DFT results

With DD-RSH-CAM+SOC, we obtain for rhombohedral Li2AgBiI6 (space group R3, #146) a calculated smallest valence-to-conduction band gap at the same k-point of 2.882 eV.
Experimentally, unstrained YTaO4 (C2/c) has a band gap of 5.0 eV (transmittance). Calculations on M'-YTaO4 (space group P2/c) (+1% biaxial strain in the (100) plane) with hybrid DFT (HSE06) yield a calculated smallest valence-to-conduction band gap at the same k-point of 6.109 eV.
With AK13, we obtain for Cd2Be4SOTe4 (space group C2) an average high-frequency dielectric constant of 6.180 and a polarization-averaged long-wavelength refractive index of 2.486.
With DFT-PBEsol, we obtain for rhombohedral Lu2YAlO6 (space group R-3, #148) an average electron effective mass of 0.44 m_e.